Calculated properties

When HfVO4 (P21/c) is calculated with PET-OMat-S (machine-learned potential), the volume is 11.5 Å³ per atom.
We ran PET-MAD-S 1.6 (machine-learned potential) on PdAu2 (I4/mmm) and found that its volume is 16.8 Å³ per atom.
When MgHf2O5 (Cmcm) is calculated with PBE, the volume is 13.6 Å³ per atom.
When Zn4SeS3 (Cm) is calculated with Stillinger-Weber (force field), the volume is 20.6 Å³ per atom.
We ran PBE on SnSe2 (Fd-3m) and found that its volume is 28.2 Å³ per atom. When SnSe2 (P-3m1) is measured, the volume is 25.64 Å³/atom (diffraction).
We ran MACE-MPA-0 (machine-learned potential) on ScInSi2O7 (C2) and found that its volume is 12.2 Å³ per atom.
We ran r²SCAN+SOC on Au2Pb (I41/amd) and found that its volume is 21.5 Å³ per atom. As measured, Au2Pb (Fd-3m) has a volume of 20.75 Å³/atom (diffraction).
We ran rVV10 on SnGe3SSe3 (Pm) and found that its volume is 25.2 Å³ per atom.